Computed values

In experiments on CoCaSi2O6 (C2/c), the volume is 11.09 Å³/atom (diffraction). According to r2SCAN+U, CoCaSi₂O₆ (#15) has a volume of 11.1 Å³ per atom.

In the lab, AuNaTe (P63/mmc) shows a volume of 25.54 Å³/atom (diffraction). According to r2SCAN+rVV10, AuNaTe (#167) has a volume of 28.5 Å³ per atom.

At the r2SCAN meta-GGA level, TlCuW2O8 (P-1) shows a volume of 12.6 Å³ per atom.

At the r2SCAN meta-GGA level, InMnNaS₃ (#186) shows a volume of 21.1 Å³ per atom.

According to r2SCAN+rVV10, WScCuCl₇ (#2) has a volume of 22.4 Å³ per atom.

At the HSE06+D3 level, BiYRb₂S₄ (#10) shows a volume of 26.6 Å³ per atom.

According to vdW-DF-cx, ordered Sr₀.₅Ca₀.₅Se₀.₅S₀.₅ (#99) has a volume of 26.3 Å³ per atom.

Measurements on Cu2CsI3 (Cmcm) find a volume of 34.94 Å³/atom (diffraction). At the r2SCAN meta-GGA level, Cu₂CsI₃ (#63) shows a volume of 35.7 Å³ per atom.

At the r2SCAN meta-GGA level, NiLi₃H₆ (#225) shows a volume of 7.4 Å³ per atom.

According to r2SCAN meta-GGA, Ga₉La₄Ge (#38) has a volume of 22.5 Å³ per atom.

As measured, BeNaAs (P63/mmc) has a volume of 18.85 Å³/atom (diffraction). According to HSEsol, BeNaAs (#216) has a volume of 15.9 Å³ per atom.

According to r2SCAN meta-GGA, Pb₃Zr₅P (#193) has a volume of 21.9 Å³ per atom.

According to r2SCAN+rVV10, NiKF₄ (#14) has a volume of 12.9 Å³ per atom.

According to r2SCAN meta-GGA, CaRu2Ge2 (P4/nmm) has a volume of 18.0 Å³ per atom.

At the r2SCAN meta-GGA level, Ga₃U₅N (#193) shows a volume of 21.5 Å³ per atom.

At the r2SCAN meta-GGA level, ordered HoCu₂Ge₁.₅Si₀.₅ (#99) shows a volume of 16.2 Å³ per atom.

According to r2SCAN+rVV10, ordered CoBr₁.₅Cl₀.₅ (#156) has a volume of 24.5 Å³ per atom.

At the r2SCAN+D4 level, NOBr (nitrosyl bromide) (#62) shows a volume of 20.6 Å³ per atom.

Experimentally, BaO2 (I4/mmm) has a volume of 16.33 Å³/atom (diffraction). At the r2SCAN meta-GGA level, BaO₂ (barium peroxide) (#194) shows a volume of 19.5 Å³ per atom.

Experiment gives Ba4Sb2O (I4/mmm) a volume of 33.55 Å³/atom (diffraction). At the HSE06 hybrid DFT level, anti-Ruddlesden-Popper Ba₄Sb₂O shows a volume of 36.3 Å³ per atom.

According to r2SCAN meta-GGA, AgF₃ (silver trifluoride) (#15) (spin polarisation off) has a volume of 14.5 Å³ per atom.

According to r2SCAN+rVV10, InAuTe₂ (#72) has a volume of 31.4 Å³ per atom.

At the r2SCAN meta-GGA level, MnCuZn2Sb2 (P-4m2) shows a volume of 18.2 Å³ per atom.

At the r2SCAN meta-GGA level, In₄Pt₄Y (#194) shows a volume of 20.1 Å³ per atom.

At the r2SCAN meta-GGA level, Ta3Ir4Pd (P4/mmm) shows a volume of 15.4 Å³ per atom.

Experiment gives SmAsS (Pnma) a volume of 21.47 Å³/atom (diffraction). According to r2SCAN+rVV10, SmAsS (#62) has a volume of 21.6 Å³ per atom.

At the r2SCAN+U level, Mn₃NaRb₂F₁₂ (#2) shows a volume of 15.0 Å³ per atom.

As measured, K2ZnBr4 (P21) has a volume of 32.63 Å³/atom (144 K, diffraction). At the DFT (PBE) level, ferroelectric α-potassium tetrabromozincate shows a volume of 36.0 Å³ per atom.

According to DFT (PBE), LiB₂F₇ (#5) has a volume of 11.9 Å³ per atom.

At the r2SCAN+rVV10 level, Hg3In2Te4 (C2/c) shows a volume of 32.0 Å³ per atom.

At the DFT (PBE) level, ordered Na₀.₈Li₀.₂I₀.₂Br₀.₈ (#36) shows a volume of 28.9 Å³ per atom.

At the r2SCAN meta-GGA level, GaNiNp (#189) shows a volume of 17.7 Å³ per atom.